GW (G0W0@PBE) predicts that AlNbO4 in Cmmm has a computed smallest direct gap of 3.027 eV.
GGA-PBE gives ScAl3O6 in Cm (biaxial ε∥ = -0.5%, (100) plane) a volume of 10 Å³ per atom.
PBE+D3(BJ) gives HfReS2Se2 in P-6m2 a density of states within about 0.2 eV of the Fermi level of 0.421 states/eV per atom.
LAK gives ordered AlP0.5As0.5 in R3m (P = 4 GPa) a volume of 21 Å³ per atom.
GGA-PBE predicts that ordered Zr0.5Ti0.5O2 in I-4m2 (biaxial ε∥ = +1.5%, (001) plane) has a volume of 13 Å³ per atom.
GGA-PBE predicts that PdAu in R-3m (biaxial ε∥ = +1.6%, (0001) plane) has a lowest optical phonon at the zone centre (negative if imaginary) of 84.92 cm⁻¹.
GGA-PBE predicts that WNbCN in P4/mmm (on the lattice of TiNbCN) has a density of states within about 0.2 eV of the Fermi level of 0.534 states/eV per atom.
MACE-MPA-0 (machine-learned potential) predicts that Fe2CuNi in P3m1 has a lowest optical phonon at the zone centre (negative if imaginary) of 70.47 cm⁻¹.
r²SCAN gives ordered Hf0.25Zr0.5Ti0.25Si in Pmm2 (P = 9 GPa) (remark: doubtful: the cell's symmetry or starting geometry may have kept it from a lower structure) a volume of 16 Å³ per atom.
PBE0@PBE predicts that ordered Hf0.25Zr0.75Se2 in Amm2 has a computed smallest direct gap of 2.053 eV.
Experiment gives unstrained YCd2 (P-3m1) a volume of 24.09 Å³/atom (diffraction). GGA-PBE predicts that YCd2 in P6/mmm (biaxial ε∥ = +3%, (11-20) plane) has a volume of 26 Å³ per atom.
GGA-PBE predicts that Sr3NbRu2O9 in Cmmm (+1% biaxial strain in the (001) plane) has a lattice constant a of 5.704 Å, a lattice constant b of 17.14 Å, a lattice constant c of 3.979 Å, a density of 5.994 g/cm³, a mean distance to the nearest neighbour of 2.147 Å and a shortest distance from O to its first shell of neighbours of 1.986 Å.
GGA-PBE gives MnZnO2 in P3m1 (collinear AFM, moments changing sign from one (0001) plane to the next) a magnetic moment of 0.0 μB per atom.
GGA-PBEsol gives Sr2Ir2O5 in P4/mmm a formation energy of -1.5 eV per atom.
PET-OMAD-S (machine-learned potential) gives hexagonal tungsten mononitride in P-6m2 (strained +5.4% in shear between [11-20] and [0001]) an energy relative to the unstrained cell of 6.826 meV/atom and a shear stress of 3.906 GPa.
PET-MAD-S 1.6 (machine-learned potential) predicts that Cu2O in Pn-3m (+3% uniaxial strain along [111], other dimensions held) has a lowest optical phonon at the zone centre (negative if imaginary) of 65.47 cm⁻¹.
GGA-PBEsol predicts that a sheet of GeP (+2.4% biaxial strain in its plane) has an electron affinity of 4.2 eV.
GGA-PBEsol predicts that ordered ZnS0.5Se0.5 in P3m1 has a hole mass (harmonic mean over directions) of 0.320 m_e.
GGA-PBEsol gives TiAl3O6 in R3 a volume of 9 Å³ per atom.
LDA gives Sn2Si2CGe3 in R3m (P = 3 GPa) a density of states within about 0.2 eV of the Fermi level of 0.208 states/eV per atom.
Experiment gives AlP (F-43m) a band gap of 2.45 eV (300 K). GW (G0W0@PBE) predicts that wurtzite AlP in P63mc has a computed band gap of 2.7 eV.
LAK gives TiRh3 in Pm-3m a formation energy of -0.6 eV per atom.
GGA-PBE predicts that ordered Hf0.25Ti0.75O2 in P2/m (ε_biax = -1.5% in the (001) plane, all other strains zero) (remark: doubtful) has an electron effective mass of 0.87 electron masses.
GGA-PBEsol predicts that Nb8CN7 in C2/m (under uniaxial strain of -1% in the [100] direction) has a density of states within about 0.4 eV of the Fermi level of 0.271 states/eV per atom, an energy relative to the unstrained cell of 1.728 meV/atom and a uniaxial stress, positive in tension of -4.963 GPa.